formula; space group; experiment; functional; result
GeTe; P2₁, No. 4; "GeTe (R3m): shear modulus = 23.4 GPa (ultrasonic pulse-echo time of flight), Young's modulus = 50.9 GPa (resonant ultrasound spectroscopy at room temperature); GeTe (rhombohedral, R3m): Poisson's ratio = 0.25 (ceramic, 300 K, derived from ultrasonic sound velocities)"; r2SCAN+D3(BJ); "modulus of rigidity (Hill average) 15.54 GPa; modulus of elasticity (Hill average) 38.65 GPa; VRH Poisson's ratio 0.244"
CaZrO₃; R3c, No. 161; CaZrO3 (Pnma): Young's modulus = 180 GPa (ceramic); rigid-ion Morse (force field); "modulus of rigidity (Hill average) 87.68 GPa; modulus of elasticity (Hill average) 227.1 GPa; elastic stiffness coefficient c11 314.5 GPa; elastic stiffness coefficient c12 138.1 GPa; elastic stiffness coefficient c13 137.2 GPa; elastic stiffness coefficient c33 227.4 GPa"
Ti3Cu3S8; R-3m; -; PET-MAD-S 1.6 (machine-learned potential); "modulus of rigidity (Hill average) 27.04 GPa; modulus of elasticity (Hill average) 73.81 GPa; elastic stiffness coefficient c11 139.9 GPa; elastic stiffness coefficient c12 62.40 GPa; elastic stiffness coefficient c13 66.64 GPa; elastic stiffness coefficient c33 147.5 GPa"
K4Ag2Au2SeS3; Imm2; -; MACE-MPA-0 (machine-learned potential); "modulus of rigidity (Hill average) 15.28 GPa; modulus of elasticity (Hill average) 39.77 GPa; highest Γ-point phonon frequency of the simulation cell 250.9 1/cm; energy relative to the composition-weighted average of K₂AgAuS₂ and K₂AgAuSe₂ in their P6̄m2 forms -1.828 meV per atom; VRH Poisson's ratio 0.301; vL (polycrystal) 3.329 km s⁻¹"
Co₃PtNi₂; P3m1, No. 156; -; PET-OMat-S (machine-learned potential); "modulus of rigidity (Hill average) 101.5 GPa; modulus of elasticity (Hill average) 258.9 GPa; elastic stiffness coefficient c11 366.9 GPa; elastic stiffness coefficient c12 131.4 GPa; elastic stiffness coefficient c13 94.18 GPa; elastic stiffness coefficient c33 358.2 GPa"
CuNi3V4O14; P1; -; MACE-MPA-0 (machine-learned potential); "modulus of rigidity (Hill average) 25.15 GPa; modulus of elasticity (Hill average) 64.81 GPa; highest Γ-point phonon frequency of the simulation cell 921.7 1/cm; energy relative to the composition-weighted average of Cu₂V₂O₇ and Ni₂V₂O₇ in their C2/c forms 3.110 meV per atom; VRH Poisson's ratio 0.289; vL (polycrystal) 4.798 km s⁻¹"
Ca₄Mg₃; R3̄, No. 148; -; PET-MAD-S 1.6 (machine-learned potential); "modulus of rigidity (Hill average) 11.07 GPa; modulus of elasticity (Hill average) 28.60 GPa; elastic stiffness coefficient c11 45.49 GPa; elastic stiffness coefficient c12 13.82 GPa; elastic stiffness coefficient c13 8.91 GPa; elastic stiffness coefficient c33 51.21 GPa"
L12 VPd₃; -; VPd3 (I4/mmm): shear modulus = 75.5 GPa (ultrasonic sound velocities at 10 MHz); GGA-PBEsol; "modulus of rigidity (Hill average) 97.90 GPa; modulus of elasticity (Hill average) 254.6 GPa; elastic stiffness coefficient c11 300.5 GPa; elastic stiffness coefficient c12 168.5 GPa; elastic stiffness coefficient c44 127.5 GPa; highest spin moment of any atom 1.309 Bohr magnetons"
ordered Ta₂.₅Nb₁.₅N₃; C2/m, No. 12; -; PET-OMat-S (machine-learned potential); "modulus of rigidity (Hill average) 143.8 GPa; modulus of elasticity (Hill average) 369.4 GPa; highest Γ-point phonon frequency of the simulation cell 611.0 1/cm; energy relative to the composition-weighted average of Nb₄N₃ and Ta₄N₃ in their I4/mmm forms -11.93 meV per atom; VRH Poisson's ratio 0.284; vL (polycrystal) 6.189 km s⁻¹"
TaNbW2Co12; Fmm2; -; MACE-MPA-0 (machine-learned potential); "modulus of rigidity (Hill average) 97.75 GPa; modulus of elasticity (Hill average) 257.5 GPa; highest Γ-point phonon frequency of the simulation cell 263.9 1/cm; energy relative to the composition-weighted average of TaWCo₆ and NbWCo₆ in their Pmm2 forms -0.698 meV per atom; VRH Poisson's ratio 0.317; vL (polycrystal) 5.587 km s⁻¹"
Fe5Co; P2/m; -; MACE-MPA-0 (machine-learned potential); "modulus of rigidity (Hill average) 104.0 GPa; modulus of elasticity (Hill average) 269.3 GPa; VRH Poisson's ratio 0.294; vL (polycrystal) 6.712 km s⁻¹; S-wave velocity of the polycrystalline material 3.623 km s⁻¹; Debye temperature (elastic) 528.8 K"
KLiSe; P4/nmm; -; PET-MAD-S 1.6 (machine-learned potential); "modulus of rigidity (Hill average) 15.91 GPa; modulus of elasticity (Hill average) 39.43 GPa; elastic stiffness coefficient c11 51.69 GPa; elastic stiffness coefficient c12 8.76 GPa; elastic stiffness coefficient c13 16.95 GPa; elastic stiffness coefficient c33 38.09 GPa"